According to DFT-PBE, Sr2RuSnO6 (I4/m) (+0.75% uniaxial strain along [110]) (remark: not the ground state) has a length of lattice vector c of 8.178 angstrom, a ρ_calc of 6.154 g/cm3, a mean nearest-neighbour (NN) spacing of 2.133 angstrom, a shortest Ru–neighbor distance in the first coordination shell of 1.980 angstrom, a longest Ru–X distance (X = first-shell neighbor) of 2.050 angstrom and a mean transverse strain ε_trans of -0.191 %.
According to DFT-PBE, hcp Li (P63/mmc, hexagonal) (-1% [11-20] uniaxial strain) has a length of lattice vector c of 5.070 angstrom, a ρ_calc of 0.573 g/cm3, a mean nearest-neighbour (NN) spacing of 2.999 angstrom, a shortest Li–neighbor distance in the first coordination shell of 2.999 angstrom, a longest Li–X distance (X = first-shell neighbor) of 3.086 angstrom and a mean transverse strain ε_trans of 0.416 %. As measured, unstrained Li (P63/mmc) has a = 3.111, c = 5.093 Å (78 K, diffraction). As measured, unstrained Li (hcp, P63/mmc) has a density of 0.544 g/cm³ (78 K, X-ray diffraction).
According to r²SCAN+rVV10, tetragonal PbSnF4 (remark: doubtful: two programs disagree under rev-vdW-DF2) has a length of lattice vector c of 10.21 angstrom. Experimentally, it has a = 4.226, c = 11.441 Å (tetragonal, 300 K, neutron diffraction).
At the DFT-PBE level, CaMnPb2 (I-4m2) (+2% biaxial strain in the (001) plane) (remark: doubtful) shows a length of lattice vector c of 20.25 angstrom.
At the DFT-PBEsol level, CoCu3 (R-3m) (-3% biaxial strain in the (11-20) plane) shows a length of lattice vector c of 24.04 angstrom, a ρ_calc of 9.658 g/cm3, a mean nearest-neighbour (NN) spacing of 2.438 angstrom, a shortest Cu–neighbor distance in the first coordination shell of 2.436 angstrom, a longest Cu–X distance (X = first-shell neighbor) of 2.561 angstrom and an ε⊥ (normal to the (11-20) plane) of 2.920 %.
At the DFT-PBEsol level, HgBa2MnO4 (P4/mmm, tetragonal) (remark: doubtful) shows a length of lattice vector c of 9.632 angstrom.
According to DFT-PBEsol, CoNiSi2 (P4/mmm) (-2.4% biaxial strain in the (100) plane) has a length of lattice vector c of 5.411 angstrom, a ρ_calc of 6.815 g/cm3, a mean nearest-neighbour (NN) spacing of 2.392 angstrom, a shortest Co–neighbor distance in the first coordination shell of 2.385 angstrom, a longest Co–X distance (X = first-shell neighbor) of 2.385 angstrom and an ε⊥ (normal to the (100) plane) of 4.295 %.
At the DFT-PBEsol level, SnTiO2Se (Pmm2, orthorhombic) (remark: doubtful) shows a length of lattice vector c of 4.635 angstrom.
At the DFT-PBEsol level, LuTaO4 (P-4m2, tetragonal) (external pressure of 3 GPa) (remark: doubtful) shows a length of lattice vector c of 5.189 angstrom, a mean nearest-neighbour (NN) spacing of 2.065 angstrom and a longest O–X distance (X = first-shell neighbor) of 2.522 angstrom.
At the DFT-r2SCAN level, ordered Hg0.5Zn0.5Se (P3m1, trigonal) (under biaxial strain of -1.6% in the (10-10) plane) shows a length of lattice vector c of 6.819 angstrom, a ρ_calc of 6.862 g/cm3, a mean nearest-neighbour (NN) spacing of 2.497 angstrom, a shortest Se–neighbor distance in the first coordination shell of 2.433 angstrom, a longest Se–X distance (X = first-shell neighbor) of 2.636 angstrom and an ε⊥ (normal to the (10-10) plane) of 1.761 %.
At the DFT (LDA) level, Zr3Ti3Hg2 (R32) (+1% biaxial strain in the (10-10) plane) shows a length of lattice vector c of 9.268 angstrom, a ρ_calc of 9.093 g/cm3, a mean nearest-neighbour (NN) spacing of 2.719 angstrom, a shortest Zr–neighbor distance in the first coordination shell of 2.642 angstrom, a longest Zr–X distance (X = first-shell neighbor) of 3.317 angstrom and an ε⊥ (normal to the (10-10) plane) of -0.843 %.
According to DFT-PBEsol, Sr2TiSnO6 (P4/mmm, tetragonal) (-0.5% [100] uniaxial strain) has a length of lattice vector c of 3.998 angstrom, a ρ_calc of 5.773 g/cm3, a mean nearest-neighbour (NN) spacing of 2.126 angstrom, a shortest Sr–neighbor distance in the first coordination shell of 2.797 angstrom, a longest Sr–X distance (X = first-shell neighbor) of 2.818 angstrom and a mean transverse strain ε_trans of 0.130 %.